DFT results

1. HP-bismuth(III) oxide in P31c: PET-OMat-S+D3(BJ) (machine-learned potential) V/N 15.6 Å³ per atom [observed: Bi2O3 (P-421c): volume = 16.88 Å³/atom (diffraction)]
2. cubic MnPd₂Pb in Fm3̄m: TM V/N 16.8 Å³ per atom
3. trigonal Na₂TeO₃ (disodium tellurite) in P321: MACE-MPA-0 (machine-learned potential) V/N 16.0 Å³ per atom [observed: Na2TeO3 (P21/c): volume = 14.67 Å³/atom (diffraction)]
4. rhombohedral Sr₃Zn₃BiAs₂H₃ in R3, under 2.5 GPa: PET-OMat-S (machine-learned potential) V/N 19.3 Å³ per atom
5. CuSnAsTe in R3m: r2SCAN+SOC V/N 27.2 Å³ per atom
6. Mg4Sc3Ag in Im-3m: SevenNet-l3i5 (machine-learned potential) V/N 22.2 Å³ per atom
7. NaMnSe2 in I-4m2: GGA-PBEsol V/N 22.6 Å³ per atom
8. monoclinic Zn₂Sn₂As₃Sb in C2, under biaxial strain of -0.8% in the (001) plane: SG4 V/N 26.1 Å³ per atom
9. hexagonal MgAl₅ in P6̄2m: OFR2 V/N 16.8 Å³ per atom
10. cubic CaH₂ (calcium hydride) in Fm3̄m: GGA-PBEsol V/N 12.9 Å³ per atom [observed: CaH2 (Pnma): volume = 12.25 Å³/atom (150 K, diffraction)]
11. delta-titanium mononitride: GGA-PBEsol V/N 9.3 Å³ per atom [observed: volume = 9.49 Å³/atom (diffraction)]
12. orthorhombic Bi₂O₂S (bismuth oxysulfide) in Pnnm, +1% uniaxial strain parallel to [001]: r2SCAN+D3(BJ)+SOC V/N 17.9 Å³ per atom
13. tetragonal ordered Sn₀.₈₇₅Si₀.₁₂₅ in I4̄2m: r²SCAN V/N 26.2 Å³ per atom
14. tetragonal Ti₄N₃ in I4/mmm: r²SCAN V/N 10.7 Å³ per atom
15. BCl in P42/nmc, at 1.5 GPa: r2SCAN+D3(BJ) V/N 19.2 Å³ per atom [observed: BCl (P42/nmc) at ambient pressure: volume = 22.29 Å³/atom (diffraction)]
16. rock-salt barium monoxide, +1.6% uniaxial strain parallel to [001]: rev-vdW-DF2 V/N 22.2 Å³ per atom